Simulation summary

Within PET-OMAD-S (machine-learned potential), W5Ti4 (#164) (+1% biaxial strain in the (10-10) plane) is found to have an E_strain of 1.759 meV/atom and an average of the two in-plane principal stresses (tension taken as positive) of 1.832 GPa.

Within HSE06, GaNiPtCo (#129) (remark: doubtful: it relaxed to a cell whose proportions differ from the given one's by over 8%) is found to have a magnetization M of 0.58 μ_B/atom.

Within r2SCAN+D3(BJ), C6HBr2N3O6 (#5) (at 1.5 GPa) is found to have a cell volume per atom of 12.8 Å³ per atom. Measurements on C6HBr2N3O6 (C2) at ambient pressure find a volume of 14.61 Å³/atom (296 K, diffraction).

beta-zinc pyrovanadate was studied in PBE0, where its theoretical electronic band gap equals 4.19 eV.

Within optB88-vdW, Sc6CN2 (#12) (remark: doubtful: it includes the strain energy of another functional's geometry) is found to have a formation energy from the elements of -1.21 eV/atom.

Within r²SCAN, Pt5PbP (P4/mmm) (-2.4% biaxial strain in the (110) plane) is found to have a density of states N(E) averaged over approximately EF ± 0.2 eV of 0.408 states/eV per atom, an E_strain of 22.18 meV/atom and an average of the two in-plane principal stresses (tension taken as positive) of -8.708 GPa.

ZrCuLa3S7 (#173) was studied in r2SCAN+SOC, where its effective mass of electrons equals 0.77 m0.

Fe3GaCd2 (P4/mmm) was studied in r²SCAN, where its cell volume per atom equals 15.0 Å³ per atom.